DFT results

Within r2SCAN+rVV10, a neutral Zn vacancy defect in Be₃Te₄Zn [P3m1] (Zn-rich regime) is found to have a formation enthalpy of 1.19 eV. Within r²SCAN, a neutral O vacancy in Ba3SrHf4O12 [I4/mmm] (O-rich) is found to have a formation enthalpy of 7.10 eV. the Ag₃₂AuF₄₀Li₇ (011̄) surface [P1] was studied in r²SCAN, where its γ_surf equals 0.52 J m⁻². Within r²SCAN, MgPt5Ag2 [P4/mmm] is found to have a mean atomic volume of 15.7 Å³ per atom. Within r²SCAN, hcp gadolinium metal is found to have a total magnetic moment per atom of 7.93 μ_B/atom. When Gd (P63/mmc) is measured, the saturation moment per atom is 7.63 μB (0 K). CF₂Ti₂ [R3̄m] was studied in r2SCAN+rVV10, where its mean atomic volume equals 11.2 Å³ per atom. CsK₇Si₈ [Pa3̄] was studied in r²SCAN, where its enthalpy of formation equals -0.11 eV/atom. V2O5 [P3112] was studied in r²SCAN, where its B0 equals 57 GPa. As measured, V2O5 (Pmmn) has a bulk modulus of 50 GPa. Within DD-r2SCANH with spin-orbit coupling, As₆CdO₂₄Ti₄ [R3̄] is found to have a theoretical band gap of 6.04 eV. Within GGA-PBEsol, BiPt₆Sn [Cmcm] is found to have a calculated density of 18.11 g/cc, an energy above the convex hull of competing phases of 65 meV atom⁻¹ and a N(EF) of 0.59 per eV per atom. Within HSEsol, CuIn₅S₈ [R3̄m] is found to have a theoretical min. direct gap of 1.45 eV, a calculated density of 4.92 g/cc and an energy above the convex hull of competing phases of 11 meV atom⁻¹. Experimentally, Cu0.5In2.5S4 (alloy, spinel, Fd-3m) has a density of 4.85 g/cm³ (X-ray density). Experimentally, CuIn5S8 (alloy, Fd-3m) has a smallest direct gap of 1.62 eV (300 K, photoresponse edge of a surface barrier). Ge₃O₈Zn₂ [P3̄] was studied in r²SCAN, where its mean atomic volume equals 9.7 Å³ per atom. Measurements on Ge3O8Zn2 (P4332) find a volume of 10.65 Å³/atom (diffraction). Within r²SCAN, the AsC₆Li₂Zn (0001) surface [P6̄m2] is found to have a γ_surf of 0.28 J m⁻². the Cs₃PS₄ (011) surface [Pnma] was studied in r²SCAN, where its γ_surf equals 0.21 J m⁻². Ba8MnFe3S16 [Pm] was studied in r2SCAN+rVV10, where its enthalpy of formation equals -1.66 eV/atom. Within r²SCAN, the (0001) surface of LaAcB4C2 [R-3m] is found to have a γ_surf of 1.35 J m⁻². Within r2SCAN+rVV10, As₂BIn [I4̄2d] is found to have a mean atomic volume of 19.6 Å³ per atom. TaN2H2 [R-3m] was studied in vdW-DF-cx, where its calculated density equals 8.16 g/cc, its energy above the convex hull of competing phases equals 179 meV atom⁻¹ and its N(EF) equals 0.30 per eV per atom. Bi2Pt2O7 [Fd-3m] was studied in r²SCAN, where its calculated density equals 10.79 g/cc, its energy above the convex hull of competing phases equals 11 meV atom⁻¹ and its E_coh equals 4.23 eV/atom. Within r2SCAN+D4, the Bi₃Zr (001) surface [P2₁/m] is found to have a γ_surf of 0.21 J m⁻². Within HSE, SeTe₂Zn₃ [I4̄m2] is found to have an enthalpy of formation of -0.69 eV/atom. the BeMgTe₂ (102) surface [I4̄2d] (slab: large) was studied in the study of adsorption in HSE06 (starting from r2SCAN+rVV10's structures), where its HSE06 adsorption energy of CO equals -0.64 eV. AlNi₁₄Ti [P4/mmm] was studied in r²SCAN, where its enthalpy of formation equals -0.18 eV/atom. The (001) surface of Ba3MgSn3 [Pmmn] was studied in r²SCAN, where its γ_surf equals 0.28 J m⁻².